Simulation summary

Al2AsIn2P3 in R3m by GFN1-xTB (tight binding) (remark: without LO-TO splitting) -> ω_max(Γ) 389 1/cm
B2 FeSi by DFT-r2SCAN (remark: without LO-TO splitting) -> ω_max(Γ) 341 1/cm [lab value: FeSi (cubic, P213): highest zone-centre phonon 466 cm⁻¹ (single crystal, 20 K, infrared reflectivity with Kramers-Kronig analysis)]
CaI4Li2 in C2/m by DFT-r2SCAN (remark: without LO-TO splitting) -> ω_max(Γ) 312 1/cm
NbO3Rb in R3m by DFT-PBEsol (remark: without LO-TO splitting) -> ω_max(Γ) 573 1/cm
Cu2In2S3Te in C2 by DFT-PBEsol (remark: without LO-TO splitting) -> ω_max(Γ) 301 1/cm
SV in Pnma, under biaxial strain of +1% in the (001) plane, other dimensions fixed by DFT-r2SCAN (remark: without LO-TO splitting) -> ω_max(Γ) 394 1/cm
Ga2In2Se3Te in Cm, under biaxial strain of +2% in the (100) plane, other dimensions fixed by HSE06+D3(BJ) (remark: without LO-TO splitting) -> ω_max(Γ) 287 1/cm
double perovskite Ba2ScTaO6 in Fm-3m by PET-OMat-S (machine-learned potential) (remark: without LO-TO splitting) -> ω_max(Γ) 779 1/cm